Simulation summary

According to r2SCAN meta-GGA, AuNaC2N2 [R-3] (at 2.5 GPa) has a conduction-band effective mass of 0.17 m0. At the DFT (PBEsol) level, ordered GaP0.5As0.25Sb0.25 [Amm2] (constrained to the In4P2AsSb lattice) shows a calculated band gap of 0.0 eV. According to PET-OMAD-S (machine-learned potential), HgPbSe2 [P3m1] has a formation energy of -0.2 eV per atom. At the optB88-vdW level, gallium(II) sulfide [Fm-3m] shows a cell volume per atom of 19 Å^3/atom. When GaS (P63/mmc) is measured, the volume is 21.57 Å³/atom (diffraction). At the r2SCAN meta-GGA level, TiNbSr2O6 [P4/mmm] shows a DOS near EF (about ±0.2 eV) of 0.217 states/eV per atom. At the DFT-LDA level, ordered Sn0.75Si0.25 [P3m1] (-1.5% axial strain in the [0001] direction) shows a DOS near EF (about ±0.2 eV) of 0.098 states/eV per atom. At the GFN1-xTB (tight binding) level, TiO2(B) [C2/m] (+1.6% biaxial strain in the (001) plane) shows a strain energy Es of 4.716 meV/atom and an average in-plane stress (tensile positive) of 4.322 GPa. At the DFT (PBE) level, B31 nickel monosilicide (remark: doubtful: it includes the strain energy of another functional's geometry) shows a total energy with respect to the P213 structure of -99.91 meV/atom. At the revTPSS level, Sn4CuAg11 [Pmm2] (remark: doubtful: the k-mesh, or the interpolation on it, may be too coarse) shows a DOS near EF (about ±0.4 eV) of 0.255 states/eV per atom. At the DFT-LDA level, 3C-SiC [F-43m] (+2.4% uniaxial strain along [001], other dimensions held) (remark: without LO-TO splitting) shows a highest-frequency Γ mode without LO–TO splitting of 780 cm^-1. When unstrained SiC (3C (zinc blende), F-43m) is measured, the highest zone-centre phonon is 797.5 cm⁻¹ (292 K, FTIR reflectance). At the PBE+D3(BJ) level, ordered In0.25Ga0.75Se0.75S0.25 [P3m1] shows a cell volume per atom of 25 Å^3/atom. According to DFT (PBEsol), NiNa2Cl4 [I4_1/amd] (+3% (001) biaxial strain) has a strain perpendicular to the (001) plane of -3.925 %. According to LAK, CsCl-type NiBe (-1.6% (001) biaxial strain) has a DOS near EF (about ±0.2 eV) of 0.369 states/eV per atom, a mean magnitude of the group velocity on the Fermi surface of 5.260 10⁵ m/s and an average in-plane stress (tensile positive) of -2.855 GPa. According to DFT (PBEsol), ordered Cd0.5Zn0.5Se0.25Te0.75 [R3m] (remark: doubtful: it includes the strain energy of another functional's geometry) has a formation energy of -0.4 eV per atom. At the r2SCAN meta-GGA level, zinc metasilicate [Ibam] (+2% (100) biaxial strain) shows a conduction-band effective mass of 0.46 m0. According to MS2, ordered Cd0.5Zn0.5Te [P-4m2] (+0.8% axial strain in the [001] direction) has a calculated band gap of 1.2 eV. According to DFT (PBE), Ni3Pt2Fe4Mn [Pm] has a magnetic moment per atom of 1.7 Bohr magnetons per atom. At the DFT (PBE) level, Pb2TeS [Imma] shows a formation energy of -0.3 eV per atom. At the HSE06@PBE level, lanthanum lutetium oxide [C2/m] (+2% axial strain in the [100] direction) shows a calculated min. direct gap of 5.734 eV. Experiment gives LaLuO3 (Pnma) an optical gap of 5.6 eV (at an unstated temperature, on a single crystal). At the PET-OMat-S (machine-learned potential) level, fluorite calcium fluoride (-3% (001) biaxial strain) shows a strain energy Es of 14.35 meV/atom and an average in-plane stress (tensile positive) of -5.666 GPa. According to LAK, sodium lanthanum titanate [P4/mmm] has a cell volume per atom of 12 Å^3/atom. At the DFT (PBEsol) level, TiSn2SiO8 [Cmm2] shows a cell volume per atom of 11 Å^3/atom. At the CHGNet 0.3.0 (machine-learned potential) level, In2CuGeO6 [P-6m2] (+3% (11-20) biaxial strain) shows a strain energy Es of 3.999 meV/atom and an average in-plane stress (tensile positive) of 2.303 GPa. According to DFT (PBEsol), ordered LiGa0.5Al0.5O2 [C2/m] has a shortest Li–neighbor distance in the first coordination shell of 2.086 Å and a distance from lithium to the furthest atom in its first coordination sphere of 2.171 Å.